CuScTe2 (I-42d) by PET-MAD-S 1.6 (machine-learned potential) (remark: without LO-TO splitting) -> highest zone-center phonon 236 cm-1
1T-PtS$_2$ (No. 164), biaxially strained by -1.5% in the (10$\bar{1}$0) plane by optB88-vdW (remark: without LO-TO splitting) -> highest zone-center phonon 333 cm-1 [expt.: PtS2 (P-3m1): highest zone-centre phonon 343 cm⁻¹ (film, Raman)]
InGa3Te3S (P3m1), at 2 GPa by rVV10 (remark: without LO-TO splitting) -> highest zone-center phonon 281 cm-1
titanite-type CaGe2O5 (C2/c), -3% uniaxial strain along [010], other dimensions held by DFT-PBEsol (remark: without LO-TO splitting) -> highest zone-center phonon 870 cm-1
alpha-HgS, +1.5% [0001]/[1$\bar{1}$00] shear strain by rVV10 (remark: without LO-TO splitting) -> highest zone-center phonon 312 cm-1 [expt.: unstrained HgS (P3121): highest zone-centre phonon 342 cm⁻¹ (Raman and infrared spectroscopy)]
trigonal As2 Ba2 Sr1 (No. 164), +1.5% biaxial (0001) strain at constant perpendicular cell length by DFT (LDA) (remark: without LO-TO splitting) -> highest zone-center phonon 140 cm-1
rhombohedral I3 Sc1 (No. 148) by DFT (LDA) (remark: without LO-TO splitting) -> highest zone-center phonon 264 cm-1
2H graphite (C), +3.6% [11$\bar{2}$0]/[0001] shear strain by GFN1-xTB (tight binding) (remark: doubtful: the differences between the cells may be largely numerical noise or rounding; without LO-TO splitting) -> highest zone-center phonon 1511 cm-1 [expt.: unstrained C (hexagonal graphite, P63/mmc): highest zone-centre phonon 1588 cm⁻¹ (infrared spectroscopy)]
monoclinic As2 Bi3 La6 Sb1 (No. 12), pressure: 1.5 GPa by DFT-PBEsol (remark: without LO-TO splitting) -> highest zone-center phonon 154 cm-1
monoclinic Ag1 Au3 Li4 Se4 (No. 12) by DFT-r2SCAN (remark: doubtful: it relaxed to a cell whose proportions differ from the given one's by over 8%; without LO-TO splitting) -> highest zone-center phonon 377 cm-1
Mg2TaIn (P4/mmm) by DFT-PBEsol (remark: without LO-TO splitting) -> highest zone-center phonon 303 cm-1
tetragonal Li3 O4 U1 (No. 139), ε_[100] = +2%, uniaxial by DFT-PBEsol (remark: without LO-TO splitting) -> highest zone-center phonon 604 cm-1
cubic Ca1 Cu1 Ga1 Y1 (No. 216) by DFT-HSE06 (remark: without LO-TO splitting) -> highest zone-center phonon 203 cm-1
cubic C2 Ge1 N4 (No. 224) by DFT-PBEsol (remark: without LO-TO splitting) -> highest zone-center phonon 2417 cm-1
tetragonal As1 Bi1 Ca2 Cs2 (No. 99) by DFT-PBEsol (remark: without LO-TO splitting) -> highest zone-center phonon 197 cm-1
CdHg2Zn2Se5 (R3m), +3.6% biaxial strain in the (0001) plane by DFT-r2SCAN (remark: without LO-TO splitting) -> highest zone-center phonon 218 cm-1
trigonal As1 Ga4 P3 (No. 156), biaxially strained by +0.5% in the (11$\bar{2}$0) plane by DFT-PBEsol (remark: without LO-TO splitting) -> highest zone-center phonon 370 cm-1
cubic Cu1 Hf2 Ru1 (No. 225) by DFT-PBEsol (remark: without LO-TO splitting) -> highest zone-center phonon 163 cm-1
rhombohedral Al2 As2 In3 P3 (No. 160), pressure: 1.5 GPa by PET-MAD-S 1.6 (machine-learned potential) (remark: without LO-TO splitting) -> highest zone-center phonon 442 cm-1
CsCaCO3F (P-6m2) by DFT-r2SCAN (remark: without LO-TO splitting) -> highest zone-center phonon 1474 cm-1
hexagonal Ga1 Mg1 Zn1 (No. 194) by PET-OMat-S (machine-learned potential) (remark: without LO-TO splitting) -> highest zone-center phonon 249 cm-1
TiZrTaSe6 (P3m1) by r²SCAN+rVV10 (remark: without LO-TO splitting) -> highest zone-center phonon 303 cm-1
orthorhombic In1 Li1 Nb1 Te4 Tl1 (No. 23) by DFT-r2SCAN (remark: without LO-TO splitting) -> highest zone-center phonon 279 cm-1
orthorhombic As1 Ba4 Cl5 (No. 71) by r²SCAN+D3(BJ)-ATM (remark: without LO-TO splitting) -> highest zone-center phonon 191 cm-1